Calculated properties

HSE06 gives a (010) film of Fe2Zr3Si4 (about 8 Å thick (on the ordered crystal's own axes), with Cu for the outermost Fe) a theoretical electronic band gap of 0.00 eV.
LDA gives the (010) surface of VNiGe in P21/m (12.1 Å film) a theoretical electronic band gap of 0.00 eV.
HSE06 predicts that the (001) face of FeZn2 in Cmcm, #63 (12.6 Å thin film) has a theoretical electronic band gap of 0.00 eV.
HSE06 predicts that YbPtSb in F-43m has a theoretical electronic band gap of 0.00 eV.
HSE12 predicts that a sheet of Sn2Te3 in Pnma (1 layer) has a theoretical electronic band gap of 0.60 eV.
PBEsol gives a (001) thin film of BaMgAg (slab thickness of about 9 Å, indexed in the ordered cell, Ba atoms nearest the surface replaced with Sr) a theoretical electronic band gap of 0.00 eV.
GLLB-SC predicts that Cd2SiGeP3As in P1, #1 has a theoretical electronic band gap of 1.89 eV.
GW (G₀W₀@r2SCAN) predicts that the (110) face of SrSiAs2 in I-42d, #122 (10.1 Å thin film) has a theoretical electronic band gap of 2.36 eV.
TASK gives RbSn2Br5 in I4/mcm, #140 a theoretical electronic band gap of 3.38 eV. In the lab, it shows an optical gap of 3.2 eV (powder, optical spectroscopy).
r2SCAN gives TiCoAl in P63/mmc, #194 a theoretical electronic band gap of 0.00 eV.
MS1 predicts that the (110) face of BaMg3Ga2 in C2/m, #12 (8.8 Å thin film) has a theoretical electronic band gap of 0.00 eV.
DD-r2SCANH predicts that Sr2MgP2 in Cmc21, #36 has a theoretical electronic band gap of 2.27 eV.
HSE06 gives the (10-11) face of RuCu2Al6 in P-3m1, #164 (9.9 Å thin film) a theoretical electronic band gap of 0.00 eV.
HSE06 predicts that SnSi4 in Imm2, #44 has a theoretical electronic band gap of 0.80 eV.
PBEsol gives the (11-20) surface of Ru6Pt in R-3m (6.7 Å film) a theoretical electronic band gap of 0.00 eV.
r2SCAN gives the (10-10) surface of GdPdTl in P-62m (6.7 Å film) a theoretical electronic band gap of 0.00 eV.
HSE06 gives the (100) face of Ge2STe in P21/m, #11 (11.5 Å thin film) (remark: doubtful: the cells may differ in a second way, such as a distortion that only some of them made, so their differences needn't come from the stated change) a theoretical electronic band gap of 1.40 eV.
HSE06 gives ZrB12 in Fm-3m, #225 a theoretical electronic band gap of 0.00 eV. In the lab, it shows a band gap of 0 eV (a metal, no gap).
HSE06 gives the (100) surface of CsCuF3 in P4/mbm (12.9 Å film) a theoretical electronic band gap of 3.66 eV.
HSE06 predicts that Ba3Zr2PbO9 in P-3m1 has a theoretical electronic band gap of 4.57 eV.
r2SCAN predicts that La2Pt3NiIn2 in P3m1 has a theoretical electronic band gap of 0.00 eV.
HSE06 gives Ti3Ta3GeSi2 in P-62m, #189 a theoretical electronic band gap of 0.00 eV.
HSE06 predicts that a (100) thin film of BaRhPdSb2 (slab thickness of about 9 Å, indexed in the ordered cell, Rh atoms nearest the surface replaced with Ir) has a theoretical electronic band gap of 0.00 eV.
r2SCAN predicts that CuIrRu8Ni6 in C2/m, #12 has a theoretical electronic band gap of 0.00 eV.
LDA gives the (100) face of Mg2Zn3S5 in I-4m2, #119 (3.9 Å thin film) a theoretical electronic band gap of 3.28 eV.
HSE06 predicts that Ag2CdGeS4 in I-4, #82 has a theoretical electronic band gap of 2.02 eV. When Ag2CdGeS4 (orthorhombic, Pna2_1, Pna21) is measured, the band gap is 2.32 eV.
HSE03 gives the (10-10) face of Sc8Te in P-62m, #189 (7.2 Å thin film) a theoretical electronic band gap of 0.00 eV.
HSE06@PBE gives a (001) film of KHgSe (about 7 Å thick (on the ordered crystal's own axes), with Tl for the outermost K) a theoretical electronic band gap of 0.95 eV.
r2SCAN gives Co5NiAl6 in P2/m a theoretical electronic band gap of 0.00 eV.
HSE12s gives the (010) face of Li2ZrO3 in Cmmm, #65 (4.7 Å thin film) a theoretical electronic band gap of 5.56 eV. As measured, bulk Li2ZrO3 (C2/c) has a smallest direct gap of 5.5 eV (powder, UV-vis diffuse reflectance).
HSE06 predicts that Sc2InAlN4 in P4/mmm has a theoretical electronic band gap of 1.99 eV.
HSE06 predicts that the (10-10) face of Sc4IrCu2Al in R-3m, #166 (5.3 Å thin film) has a theoretical electronic band gap of 0.00 eV.